{"compound": "Bi2O3 (bismuth trioxide)", "space_group": "P-3m1", "system": "at 3 GPa", "measured": "Bi2O3 (P-421c) at ambient pressure: volume = 16.88 Å³/atom (diffraction)", "method": "PET-OMat-S+D3(BJ) (machine-learned potential)", "mean atomic volume [Å^3/atom]": 15.0}
{"compound": "WTa3O8", "space_group": "Pmmm", "system": "+1.6% uniaxial strain along [100]", "method": "DFT (PBE)", "mean atomic volume [Å^3/atom]": 11.9}
{"compound": "GdIn3", "space_group": "Pm-3m", "method": "LDA+U", "mean atomic volume [Å^3/atom]": 23.3}
{"compound": "MgZnO2", "space_group": "Cm", "system": "-1% uniaxial strain along [100]", "method": "DFT (PBEsol)", "mean atomic volume [Å^3/atom]": 11.8}
{"compound": "Al3InP4", "space_group": "Amm2", "system": "uniaxial [100] strain of +2.25%", "method": "AM05", "mean atomic volume [Å^3/atom]": 22.1}
{"compound": "TaMo2N3", "space_group": "P-3m1", "method": "PBE+SOC", "mean atomic volume [Å^3/atom]": 10.4}
{"compound": "HfZr2TiSi4", "space_group": "Pmm2", "system": "at 9 GPa", "method": "DFT (PBEsol)", "mean atomic volume [Å^3/atom]": 15.5}
{"compound": "ScN (scandium mononitride)", "space_group": "P6_3/mmc", "system": "+1.5% (0001) biaxial strain", "measured": "unstrained ScN (Fm-3m): volume = 10.94 Å³/atom (diffraction)", "method": "optB88-vdW", "mean atomic volume [Å^3/atom]": 13.8}